We ran PET-OMAD-S (machine-learned potential) on antiperovskite MgCNi₃ and found that its shear modulus (Hill average) is 74.23 GPa, its Young's modulus (Hill average) is 196.3 GPa, its elastic constant C11 is 352.4 GPa, its elastic constant C12 is 99.49 GPa, its elastic constant C44 is 51.19 GPa and its Poisson's ratio (Hill average) is 0.322. We ran DFT (LDA) on cadmium gallium selenide (CdGa₂Se₄) (I4̄) (on the lattice of CdGa2S4) and found that its electron effective mass is 0.13 m_e. As measured, unstrained CdGa2Se4 (I-4) has an electron mass of 0.14 m_e (single crystal, 13 K, analysis of measured exciton spectra). When scheelite zirconium germanate is calculated with DFT-PBEsol, the bulk modulus is 224 GPa. Experiment gives it a bulk modulus of 238 GPa (high-pressure angle-dispersive powder X-ray diffraction). We ran HSE06@PBE on rock-salt strontium telluride (Fm3̄m) (+2.4% biaxial strain in the (111) plane) and found that its calculated band gap is 2.30 eV. As measured, unstrained SrTe (Fm-3m) has a smallest direct gap of 3.6 eV (optical spectroscopy). We ran PET-OMat-S (machine-learned potential) on silicon carbide (SiC) (P3m1) (+0.75% biaxial strain in the (0001) plane) and found that its energy relative to the unstrained cell is 1.802 meV/atom and its mean in-plane stress, positive in tension is 3.520 GPa. We ran DFT-PBEsol on TaCoNiAl (P4mm) (on the lattice of TaRuNiAl) (remark: doubtful) and found that its Drude plasma energy (along c) is 4.532 eV. We ran DFT (LDA) on CuIr (P6̄m2) (remark: doubtful) and found that its mean Fermi velocity is 3.108 10⁵ m/s. When YScN2 (P3m1) is calculated with PET-OMAD-S (machine-learned potential), the bulk modulus is 139 GPa. We ran PBEsol+D3 on 2H-tin(IV) sulfide (-2.25% uniaxial strain along [1-100]) and found that its energy relative to the unstrained cell is 4.073 meV/atom and its uniaxial stress, positive in tension is -2.703 GPa. We ran PBE+U on PtCoO₂ (R3̄m) (+4.5% biaxial strain in the (0001) plane, other dimensions held) and found that its density of states within about 0.2 eV of the Fermi level is 0.135 states/eV per atom, its energy relative to the unstrained cell is 53.56 meV/atom and its mean in-plane stress, positive in tension is 16.82 GPa. We ran DFT-PBEsol on rock-salt strontia (Fm3̄m) and found that its shear modulus (Hill average) is 59.74 GPa, its Young's modulus (Hill average) is 148.0 GPa, its elastic constant C11 is 184.9 GPa, its elastic constant C12 is 49.03 GPa, its elastic constant C44 is 54.81 GPa and its Poisson's ratio (Hill average) is 0.238. When it is measured, the shear modulus is 58.7 GPa, the Young's modulus is 143 GPa (cubic, 293 K, polycrystal average from single-crystal data), the C11 is 175.47 GPa (rock salt, 298 K), the C12 is 45 GPa, the C44 is 56 GPa (NaCl type, single crystal, 298 K) and the Poisson's ratio is 0.235 (isotropic average of measured elastic constants). When RuO2 (P42/mnm) is calculated with DFT (LDA), the volume is 10.1 Å³/atom. In the lab, it shows a volume of 10.45 Å³/atom (diffraction). When HfTiC₂ (I4₁/amd) is calculated with DFT-PBEsol, the bulk modulus is 253 GPa. When L12 trinickel silicide is calculated with LDA+SOC, the calculated band gap is 0.00 eV. As measured, it has a band gap of 0 eV (metallic, no gap). When BaAlSi (P6̄m2) is calculated with PET-OMAD-S (machine-learned potential), the bulk modulus is 47 GPa. We ran DFT-PBE on A15 Nb₃Ir and found that its density of states within about 0.2 eV of the Fermi level is 0.675 states/eV per atom. When cubic boron arsenide (-1.2% biaxial strain in the (001) plane) is calculated with PBEsol on HSE06 bands with spin–orbit coupling, the electron mobility at 300 K (mean over directions) is 1619 cm²/(V s), the electron mobility at 300 K (in the strained plane, on average) is 1297 cm²/(V s), the electron mobility at 300 K (normal to the strained plane) is 2264 cm²/(V s), the hole mobility at 300 K (mean over directions) is 4431 cm²/(V s), the hole mobility at 300 K (in the strained plane, on average) is 4320 cm²/(V s) and the hole mobility at 300 K (normal to the strained plane) is 4654 cm²/(V s). We ran DFT (LDA) on TiTaCu₂ (P4/mmm) and found that its magnetic moment is 0.00 μB/atom. When rock-salt scandium mononitride (-3.6% biaxial strain in the (001) plane, other dimensions held) is calculated with DFT-r2SCAN, the energy relative to the unstrained cell is 55.36 meV/atom and the mean in-plane stress, positive in tension is -23.97 GPa. When RbCl (Pm-3m) (on the lattice of CsCl) is calculated with DFT-PBE, the mean electronic relative permittivity is 2.410, the long-wavelength refractive index (mean over directions) is 1.552 and the birefringence (extraordinary less ordinary index) is 0.000. In experiments on unstrained RbCl (Fm-3m), the refractive index is 1.494 (powder, at 589 nm, grain immersion in white light). In experiments on unstrained RbCl (NaCl structure, Fm-3m), the electronic permittivity is 2.19 (square of refractive index). When strontium digallide (SrGa₂) (P6/mmm) is calculated with RPBE, the volume is 27.5 Å³/atom. We ran PET-OMat-S (machine-learned potential) on TiZrVC₂ (R3m) and found that its elastic constant C44 is 32.40 GPa, its Poisson's ratio (Hill average) is 0.322, its longitudinal speed of sound in a polycrystal is 6.721 km/s, its transverse speed of sound in a polycrystal is 3.447 km/s and its elastic Debye temperature is 493.9 K. We ran DFT-PBEsol on trititanium aluminide (Ti₃Al) (P6₃/mmc) (remark: without LO-TO splitting) and found that its highest zone-center phonon is 323 cm-1. When In₂ScN₃ (P3̄m1) is calculated with DFT (LDA), the calculated smallest direct gap is 1.244 eV.